PtZnSi [Pnma] / r2SCAN, for the best-conducting or the mean polarisation / energy of the lowest plasmon for the best-conducting or the mean polarisation: 19.24 eV
MoO3 [I4mm] / DD-r2SCANH with spin-orbit coupling / calculated band gap: 1.4 eV [experimental value: MoO3 (orthorhombic alpha-MoO3, Pnma): band gap 3.2 eV]
Ca2ScAsO6 [P21/c] / r2SCAN, of the electrons alone, at long wavelengths / refractive index: 2.003 / birefringence: 0.007
ThCoB₄ [Cmmm] / PET-MAD, quasi-harmonic to first order, on a structure that the potential relaxed and DFT didn't / mean linear thermal expansion at 300 K by a learned potential: 7.9 10⁻⁶/K / mean linear thermal expansion from 300 to 1000 K by a learned potential: 9.2 10⁻⁶/K / mean Grüneisen parameter at 300 K by a learned potential: 1.48 / thermal pressure coefficient at 300 K by a learned potential: 4.30 MPa/K / thermal expansion along a at 300 K by a learned potential: 3.8 10⁻⁶/K / thermal expansion along b at 300 K by a learned potential: 4.6 10⁻⁶/K
Li2CoBeP2 [P-4m2] / r2SCAN / magnetic moment: 0.0 μB/atom
Ti₂AlB₂ [P6₃/mmc] / r2SCAN / magnetic moment: 0.0 μB/atom
KSn(SO₄)F [P-1] / r2SCAN+rVV10 / calculated band gap: 4.1 eV
Th2PON [I-4m2] / a calculation of effective masses (r2SCAN on HSE06's structure, without spin-orbit coupling) / hole mass in the lightest direction: 0.34 mₑ / hole mass in the heaviest direction: 1.80 mₑ / holes' distance to the next band at their edge: 0.00 eV / electrons' least distance to the next band, among the states near their edge: 0.12 eV / holes' least distance to the next band, among the states near their edge: 0.00 eV
Heusler LuPt₂In / PBEsol / density: 15.48 g/cm³ / states at Fermi level: 0.42 per eV per atom
Lu₂SnTe₄ [Fd-3m] / r2SCAN+rVV10 / static dielectric constant: 17
InAlO₃ [R-3] / HSE06 / calculated band gap: 4.3 eV
PrPdZn₄ [P-6m2] / PBEsol, harmonic / lowest optical phonon at Γ (negative if imaginary) by PBEsol: 82 cm⁻¹ / highest phonon at Γ without the LO shift by PBEsol: 229 cm⁻¹ / lowest phonon among the waves that double the cell (negative if imaginary) by PBEsol: 47 cm⁻¹ / most imaginary phonon (negative, or 0 if there is none) by PBEsol: 0 cm⁻¹ / top of the phonon spectrum by PBEsol: 248 cm⁻¹ / mean phonon frequency by PBEsol: 127 cm⁻¹
chalcopyrite cadmium silicon arsenide, gap: HSE06, wavelength: 589, thickness: 500 / r2SCAN+rVV10 with independent particles and HSE06's gap / electronic permittivity by independent particles: 10.66 [experimental value: electronic permittivity 11.6 (in the basal plane)]
LiPd₂Pb [Fm-3m] / r2SCAN / volume: 17 Å³/atom [experimental value: volume 16.26 Å³/atom (diffraction)]
Li2PoO3 [C2/m] / HSE06 / calculated band gap: 2.9 eV
Cs₂GaIO₆ [P-3m1] / a learned potential, which relaxed it where DFT didn't / volume, as a learned potential alone relaxes it: 18.24 Å³ per atom / formation energy, as a learned potential alone relaxes it: -1.362 eV per atom / energy above rivals, as a learned potential alone relaxes it: 87 meV per atom
Th₃Be₂Si₃H [P-62m] / phonons alone in r2SCAN, at 300 K / mean free path of electrons at 300 K in r2SCAN: 5.2 nm
Hg₃Ge₃Si₅O₁₇ [P1] / r2SCAN with independent particles and HSE06's gap, at 589 nm / birefringence at 589 nm, if that lies below the direct gap: 0.487 / refractive index at 589 nm, if that lies below the direct gap: 1.83
paralaurionite (lead hydroxychloride) / DD-r2SCANH with spin-orbit coupling / calculated band gap: 4.3 eV
Si₆XeO₁₂ [R-3] / r2SCAN / magnetic moment: 0.0 μB/atom
copper(I) sulfate [Fddd] / r2SCAN+D4 / formation energy: -1.0 eV/atom [experimental value: formation enthalpy -748 kJ/mol (298.15 K)]
Hf3TiBN3 [Pm-3m] / r2SCAN / magnetic moment: 0.0 μB/atom
LaAgZnAsP [P3m1] / r2SCAN / density: 6.35 g/cm³ / energy above competing phases: 18 meV/atom / cohesive energy: 3.75 eV/atom
CaCd2 [Imma] / PBEsol / phonon-limited resistivity at 300 K along the best direction: 15.93 μΩ cm / ratio of the highest to the lowest resistivity by direction: 1.59 / phonon-limited resistivity at 77 K by Ziman's formula: 4.46 μΩ cm / rise of the phonon-limited resistivity with temperature at 300 K: 0.343 % per K / Drude lifetime of the electrons at 300 K: 9.3 fs / plasma energy in PBEsol: 5.02 eV
silver selenide [Cmcm] / r2SCAN+rVV10 / volume: 20 Å³/atom [experimental value: Ag2Se (P212121): volume 19.86 Å³/atom (290 K, diffraction)]
SrY₅As₄ [P-3m1] / r2SCAN+rVV10 / formation energy: -1.4 eV/atom
SiAsH [Cmc2₁] / a calculation of effective masses (r2SCAN on HSE06+D3's structure, without spin-orbit coupling) / mean hole mass: 1.17 mₑ / density-of-states mass of the electrons: 0.74 mₑ / electron mass in the lightest direction: 0.15 mₑ / electron mass in the heaviest direction: 1.50 mₑ / electrons' distance to the next band at their edge: 1.00 eV / density-of-states mass of the holes: 2.47 mₑ
K₁₀Na₉Cl₁₉ [C2/m] / r2SCAN+rVV10 / density: 2.10 g/cm³ / energy above competing phases: 40 meV/atom / cohesive energy: 3.35 eV/atom
ordered Cd₀.₅Zn₀.₅PS₃ [C2] / r2SCAN+rVV10 / electron effective mass: 0.33 m_e
ScNbO₃F₂ [Pc] / at 0 K, r2SCAN / largest clamped Pockels coefficient r: 17.39 pm/V / clamped n³r in the best direction: 130.2 pm/V / largest clamped n³r over the permittivity along the field: 12.15 pm/V
HgPt₄S₅ [P2/c] / r2SCAN+rVV10 / formation energy: -0.5 eV/atom
KAc5Te6S6 [Pmm2] / r2SCAN+rVV10 / volume: 29 Å³/atom